| Compound | Symmetry | System | Method | Result | experiment |
|---|---|---|---|---|---|
| Cd₆SeS₂Te₃ | P31m | - | PET-OMat-S (machine-learned potential) | lowest zone-center optical phonon frequency (negative if imaginary) 31.10 cm-1 | - |
| chalcopyrite MgSiN2 | I-42d | - | DFT-PBEsol | lowest zone-center optical phonon frequency (negative if imaginary) 292.0 cm-1 | - |
| GeSc₄Te₇ | P-3m1 | - | r²SCAN+rVV10 | lowest zone-center optical phonon frequency (negative if imaginary) 15.85 cm-1 | - |
| AlVSe₄ | I-4 | - | DFT-PBEsol | lowest zone-center optical phonon frequency (negative if imaginary) 53.68 cm-1 | - |
| MoSeTe | P-3m1 | - | DFT (LDA) | lowest zone-center optical phonon frequency (negative if imaginary) 28.47 cm-1 | - |
| rock-salt NaBr | - | +2.4% (001) biaxial strain, out-of-plane dimension fixed | PBE+D3(BJ) | lowest zone-center optical phonon frequency (negative if imaginary) 119.3 cm-1; one-third of the trace of the high-frequency dielectric tensor 2.853; directionally averaged long-wavelength refractive index 1.689; birefringence Δn (ne − no) -0.003 | unstrained NaBr (Fm-3m): refractive index = 1.6412 (at 589.3 nm); unstrained NaBr (NaCl structure, Fm-3m): electronic permittivity = 2.6 (290 K) |
| ordered GeS₀.₁₂₅Te₀.₈₇₅ | Pmmm | - | PET-OMAD-S (machine-learned potential) | lowest zone-center optical phonon frequency (negative if imaginary) -117.1 cm-1 | - |
| ordered Cd₀.₃₇₅Zn₀.₆₂₅S | P3m1 | - | Stillinger-Weber (force field) | lowest zone-center optical phonon frequency (negative if imaginary) 31.78 cm-1 | - |
| PbZnO₂ | P4/nmm | +2% equibiaxial strain in (001) | DFT-PBEsol | lowest zone-center optical phonon frequency (negative if imaginary) -55.08 cm-1 | - |
| NaMo₃O₉ | P6/mmm | - | DFT-PBEsol | lowest zone-center optical phonon frequency (negative if imaginary) -76.18 cm-1 | - |
| 2H-CuInO₂ | P6₃/mmc | - | MACE-MPA-0 (machine-learned potential) | lowest zone-center optical phonon frequency (negative if imaginary) 32.99 cm-1 | - |
| VMoN₂ | P3m1 | - | SevenNet-l3i5 (machine-learned potential) | lowest zone-center optical phonon frequency (negative if imaginary) 91.55 cm-1 | - |
| wolframite-type GaTaO4 | P2/c | - | DFT-PBEsol | lowest zone-center optical phonon frequency (negative if imaginary) 115.0 cm-1; one-third of the trace of the high-frequency dielectric tensor 5.075; directionally averaged long-wavelength refractive index 2.253 | - |
| LuScAl₂O₆ | P4/mmm | - | SevenNet-0 (machine-learned potential) | lowest zone-center optical phonon frequency (negative if imaginary) -272.1 cm-1 | - |
| NiB | P63/mmc | +3% biaxial strain in the (0001) plane | DFT-PBEsol | lowest zone-center optical phonon frequency (negative if imaginary) 193.3 cm-1 | - |
| La₃Al | Pm-3m | constrained to the La₃In lattice | PET-OMat-S (machine-learned potential) | lowest zone-center optical phonon frequency (negative if imaginary) 33.17 cm-1 | - |
| fluorite-type SnO₂ | Fm-3m | constrained to the ZrO₂ lattice | DFT-PBE | lowest zone-center optical phonon frequency (negative if imaginary) 319.7 cm-1 | - |
| ordered Sc₀.₅In₀.₂₅Al₀.₂₅N | P2/m | - | MACE-MPA-0 (machine-learned potential) | lowest zone-center optical phonon frequency (negative if imaginary) 122.4 cm-1 | - |
| rock-salt TaC | Fm-3m | -3% equibiaxial strain in (001) | PET-OMat-S (machine-learned potential) | lowest zone-center optical phonon frequency (negative if imaginary) 443.4 cm-1 | - |
| MgTiO₃ | Pm-3m | P = 8 GPa | DFT-PBEsol | lowest zone-center optical phonon frequency (negative if imaginary) -248.5 cm-1 | - |
| Nb₂TiRe | P2/m | - | PET-OMAD-S (machine-learned potential) | lowest zone-center optical phonon frequency (negative if imaginary) 142.1 cm-1 | - |
| PtS | P42/mmc | - | DFT-PBEsol | lowest zone-center optical phonon frequency (negative if imaginary) 107.3 cm-1 | - |
| HfSnSi₂O₈ | I-4m2 | applied [100]–[001] shear of +3% | DFT-PBE | lowest zone-center optical phonon frequency (negative if imaginary) 135.2 cm-1; one-third of the trace of the high-frequency dielectric tensor 3.981; directionally averaged long-wavelength refractive index 1.995 | - |
| TaWMoN3 | R3 | +1.5% biaxial strain in the (0001) plane, other dimensions held | PET-MAD-S 1.6 (machine-learned potential) | lowest zone-center optical phonon frequency (negative if imaginary) 147.3 cm-1 | - |
| ZnO | F-43m | -4.5% biaxial strain in the (110) plane, other dimensions held | WC | lowest zone-center optical phonon frequency (negative if imaginary) 443.4 cm-1 | - |
| rutile TiO2 | P42/mnm | +1.5% biaxial strain in the (001) plane | DFT-r2SCAN | lowest zone-center optical phonon frequency (negative if imaginary) -59.36 cm-1 | - |
| akimotoite (MgSiO₃) | - | +3% (0001) biaxial strain, out-of-plane dimension fixed | DFT-r2SCAN | lowest zone-center optical phonon frequency (negative if imaginary) 263.4 cm-1 | - |
| FeAs | P63/mmc | on the lattice of FeSb | DFT-PBEsol | lowest zone-center optical phonon frequency (negative if imaginary) 47.49 cm-1 | - |
| rock-salt SnTe | Fm-3m | +2.25% (0001) biaxial strain, out-of-plane dimension fixed | PET-OMat-S (machine-learned potential) | lowest zone-center optical phonon frequency (negative if imaginary) 37.84 cm-1 | - |
| SrCeO₃ | P3m1 | -4.5% (0001) biaxial strain, out-of-plane dimension fixed | DFT-PBE | lowest zone-center optical phonon frequency (negative if imaginary) 117.7 cm-1; one-third of the trace of the high-frequency dielectric tensor 5.637; directionally averaged long-wavelength refractive index 2.374; birefringence Δn (ne − no) -0.173 | - |
| ordered InP₀.₂As₀.₄Sb₀.₄ | R3m | - | DFT (LDA) | lowest zone-center optical phonon frequency (negative if imaginary) 27.18 cm-1 | - |
| ScGe₂TaO₆ | Fm-3m | - | MACE-MPA-0 (machine-learned potential) | lowest zone-center optical phonon frequency (negative if imaginary) -251.4 cm-1 | - |